Task: estimate the hybrid DFT (HSE06) result for Al₇NP₆ (I4̄m2) (in the Ga₇NP₆ lattice).
Answer: lowest optical phonon frequency at Γ (imaginary shown as negative) 83.60 cm-1

Task: estimate the SCAN result for Cu₃VS₂Te₂ (Cmm2) (remark: doubtful: it includes the strain energy of another functional's geometry).
Answer: ΔEf -0.49 eV/atom

Q: What does HSE06+D3 give for YFBr2 (P63/mmc)?
A: The lowest optical phonon frequency at Γ (imaginary shown as negative) is 13.21 cm-1.

Task: estimate the DFT (r2SCAN) result for NiAs-type PtSn (P63/mmc) (-1.5% biaxial strain in the (0001) plane).
Answer: average volume per atom 19.9 Å3/atom
In the lab, unstrained PtSn (P63/mmc) shows a volume of 19.78 Å³/atom (diffraction).

Task: estimate the PET-OMat-S (machine-learned potential) result for ordered K₂NaP₀.₅As₀.₅ (P6̄m2).
Answer: average volume per atom 32.4 Å3/atom

Q: What does MACE-MPA-0 (machine-learned potential) give for chalcopyrite ZnGeP2 (I-42d) (+3.6% biaxial strain in the (001) plane)?
A: The average volume per atom is 21.1 Å3/atom.
Experimentally, unstrained ZnGeP2 (I-42d) has a volume of 20.05 Å³/atom (diffraction).

Q: What does DFT-PBEsol give for NaAsTe2 (R3m)?
A: The ΔEf is -0.33 eV/atom.

Q: What does DFT-PBEsol give for Cu₅Ag (P2/m)?
A: The DOS within ~0.4 eV of EF is 0.308 states/eV per atom and the maximum zone-centre phonon frequency ω_max of the modelled cell is 252.1 cm-1.

Q: What does DFT-PBEsol give for Cd5S3Te2 (I-4m2) (-2.25% uniaxial strain along [001], other dimensions held)?
A: The calculated minimum vertical band gap is 0.528 eV.

Q: What does DFT-PBEsol give for MoAs₂ (C2/m)?
A: The average volume per atom is 16.6 Å3/atom.
Experiment gives MoAs2 (C2) a volume of 16.77 Å³/atom (diffraction).

Q: What does PET-OMat-S (machine-learned potential) give for Ag₄Zn₂Al (Cmmm)?
A: The bulk modulus is 80 GPa.

Q: What does HISS give for MgCd2S2Te (P3m1) (at 3 GPa)?
A: The calculated minimum vertical band gap is 1.363 eV.